cubic CaHfO₃ [Pm3̄m] (fixed CaTiO₃ cell) was studied in GGA-PBE, where its reciprocal of the direction-averaged inverse hole effective mass equals 1.103 m_e.

orthorhombic CaHfO₂Se [Amm2] (at a pressure of 10 GPa) was studied in PBE0@PBE, where its computed energy band gap equals 4.50 eV.

CuNi3Sn2Bi [Cm] was studied in GGA-PBEsol, where its atomic volume equals 16.8 Å^3/atom.

Within GGA-PBE, a free-standing 2D crystal of PtSe₂ is found to have an E_vac − E_VBM of 5.73 eV.

Within MACE-MPA-0 (machine-learned potential), orthorhombic SiGe [Pmma] (biaxial ε_∥ = -2.4%, (100) plane) is found to have an atomic volume of 21.0 Å^3/atom.

Within GGA-PBE, MoAg [Cmmm] is found to have a lowest zone-centre optic mode frequency (negative when imaginary) of 81.82 cm^-1.

Within GGA-PBE, orthorhombic In₄GaSb₃P₂ [Imm2] is found to have an E_form of -0.18 eV/atom.

When La2O3 (P-3m1) is measured, the highest zone-centre phonon is 408 cm⁻¹ (single crystal, Raman spectroscopy). hexagonal La2O3 [P-3m1] was studied in GGA-PBEsol (remark: without LO-TO splitting), where its highest Γ-point phonon frequency equals 439 cm^-1.

Within MACE-MPA-0 (machine-learned potential), Na2SnO3 [Cmcm] is found to have a lowest zone-centre optic mode frequency (negative when imaginary) of 96.15 cm^-1.

Within GGA-PBE, trigonal TiPbCSn [P3m1] is found to have a net magnetization of 0.29 μB per atom.

Within GGA-PBEsol, rhombohedral Nb₇Ni₆ [R3̄m] is found to have a unit-cell edge length a of 4.870 Å, a unit-cell edge length c of 26.63 Å, a volumetric mass density of 9.131 g cm⁻³ and an avg. NN distance r_NN of 2.539 Å.

monoclinic MnNiB₂P₂ [Pm] (biaxially strained by +2.4% in the (010) plane, cell otherwise fixed) was studied in GGA-PBEsol, where its density of states within about 0.2 eV of the Fermi energy equals 0.371 states/eV per atom, its spin polarisation near the Fermi level equals -10.96 %, its maximum atom-resolved spin moment equals 1.681 Bohr magnetons, its strain-induced change in total energy equals 15.96 meV atom⁻¹ and its mean in-plane stress σ_∥ (positive = tensile) equals 9.578 GPa.

rhombohedral MoTaCSi [R3m] was studied in GGA-PBE, where its atomic volume equals 13.6 Å^3/atom.

Within GGA-PBEsol, orthorhombic PbSi₂CGe₂ [Imm2] is found to have an atomic volume of 21.0 Å^3/atom.

Within PBE+D3(BJ), orthorhombic Mo₃SnS₄Se₄ [Pmm2] (biaxially strained by -2.25% in the (010) plane, cell otherwise fixed) is found to have an avg. NN distance r_NN of 2.461 Å, a min. Se–1NN distance of 2.518 Å and a distance from Se to its farthest first-shell neighbor of 2.697 Å.

Within HSE, InFe3O6 [R3] is found to have a computed energy band gap of 3.32 eV.